Computed values

[PET-OMat-S (machine-learned potential)] HgZnSSe (Pmm2): directionally averaged lattice thermal conductivity κ_L at 300 K = 2.000 W/(m·K), average lattice thermal conductivity of the isotopically pure crystal at 300 K = 2.020 W/(m·K)
[r²SCAN+rVV10] NbPt (Pmma): volume per atom = 16.1 Å³ per atom
[PBEsol] ScAgSiSn (Pmmm) (remark: without LO-TO splitting): ω_max(Γ) = 277 cm-1
[MS-PBEl] Ba₂CaNbO₆ (C2/m): density of states within about 0.2 eV of the Fermi energy = 0.909 states/eV per atom
[LDA] YBiO4 (C2/c): hole conductivity effective mass (directional harmonic mean) = 2.867 mₑ
[r2SCAN] TiAlC₂ (P4/mmm): ΔH_f = -0.22 eV atom⁻¹
[LDA] HfGeO4 (Cmmm): electron effective mass m* = 0.36 mₑ
[LDA] CaLa₂SnN (P4/mmm): volume per atom = 24.1 Å³ per atom
[HSE06] CsMg₄Sb₃ (P4/mmm), pressure: 2 GPa: volume per atom = 30.0 Å³ per atom
[rSCAN] BaSe₂S (P4̄2₁m), -1% strain applied along the [100] axis: volume per atom = 28.0 Å³ per atom
[OFR2] ScAlF₆ (R3̄): computed band gap = 7.00 eV
[LDA] Hg₂CdSeTe₂ (Cm): volume per atom = 31.8 Å³ per atom
[GAM] chalcopyrite CdGeAs2 (I-42d), -3% uniaxial strain along [110]: volume per atom = 27.2 Å³ per atom
[PET-MAD-S 1.6+D3(BJ) (machine-learned potential)] In₃GaAl₂Sb₆ (P3m1): lowest zone-center optical phonon frequency (negative if imaginary) = 24.25 cm-1, directionally averaged lattice thermal conductivity κ_L at 300 K = 9.669 W/(m·K), phonon thermal conductivity perpendicular to the c-axis at 300 K = 11.23 W/(m·K), κ_L along the c axis at 300 K = 6.549 W/(m·K), average lattice thermal conductivity of the isotopically pure crystal at 300 K = 9.768 W/(m·K)
[SevenNet-0 (machine-learned potential)] CoIr3Sb4Se4 (R3): incompressibility = 114 GPa
[rev-vdW-DF2] CsCdTlCl₆ (P312), (0001) in-plane biaxial strain of +1.5%: energy difference ΔE with respect to the unstrained lattice = 1.325 meV per atom, direction-averaged in-plane stress σ_ip (positive for tension) = 0.383 GPa
[HISS] HgTe (F4̄3m), pressure: 6 GPa: computed minimum direct band gap = 0.581 eV [expt.: HgTe (F-43m) at ambient pressure: band gap = 0.0 eV (300 K)]
[r2SCAN] TiAlO₃ (R3̄), (0001) in-plane biaxial strain of +1%: lowest zone-center optical phonon frequency (negative if imaginary) = -608.2 cm-1
[mBEEF] L12 CrPd₃ (remark: not the ground state): density of states within about 0.2 eV of the Fermi energy = 1.329 states/eV per atom, ⟨v_F⟩ = 2.793 10⁵ m/s, spin polarization ratio near the Fermi energy = 46.23 %, maximum atom-resolved spin moment = 3.462 μB
[PBEsol+SOC] Mg₄Mn₄Si₃Ge (I4mm) (remark: not the ground state): density of states within about 0.4 eV of the Fermi energy = 0.567 states/eV per atom, maximum atom-resolved spin moment = 2.049 μB, largest absolute orbital contribution to an atom's magnetic moment = 0.023 μB
[HSE06] BaAg₂SiSe₄ (I4̄2m), under biaxial strain of +1.5% in the (001) plane, other dimensions fixed: lowest zone-center optical phonon frequency (negative if imaginary) = 14.82 cm-1
[r2SCAN] TaNbWAg3 (Pm): volume per atom = 16.9 Å³ per atom
[rVV10] SnTiO₃ (P2₁/m), under biaxial strain of +2.4% in the (010) plane, other dimensions fixed (remark: without LO-TO splitting): ω_max(Γ) = 748 cm-1 [expt.: unstrained SnTiO3 (R-3): highest zone-centre phonon = 706 cm⁻¹ (powder, 300 K, Raman)]
[SCAN+rVV10] Li4BaSb2 (R-3m): volume per atom = 24.5 Å³ per atom